hybrid DFT (HSE06) gives BaIn₂ (No. 227) a computed band gap E_g of 0.0 eV.
HISS gives PdNiGa2 (P4/mmm) a computed band gap E_g of 0.0 eV.
DFT (r2SCAN) gives Sr2HgGe (I4/mmm) (remark: doubtful: the gap is so narrow that the bands may be crossed or inverted) a computed band gap E_g of 0.1 eV.
DFT (r2SCAN) predicts that TaVIr2 (I-4m2) (on the lattice of TaCoIr2) has a computed band gap E_g of 0.0 eV.
hybrid DFT (HSE06) gives BaScAgS₂Se (No. 63) (at 1 GPa) a computed band gap E_g of 1.9 eV.
DFT-PBEsol gives Sr₂OTe (No. 129) a computed band gap E_g of 1.8 eV.
TM predicts that LaWO₄ (No. 65) has a computed band gap E_g of 0.0 eV.
mBJ predicts that HfOTe (No. 129) has a computed band gap E_g of 1.5 eV.
hybrid DFT (HSE06) predicts that Ti₄AuAsO₂ (No. 187) has a computed band gap E_g of 0.0 eV.
PBE0 predicts that MgCd2Zn4O7 (Cm) has a computed band gap E_g of 2.9 eV.
hybrid DFT (HSE06) gives BaTiAs₂O₈ (No. 12) a computed band gap E_g of 4.4 eV.
GLLB-SC predicts that chalcopyrite magnesium silicon arsenide has a computed band gap E_g of 2.2 eV. Measurements on it find a band gap of 1.83 eV.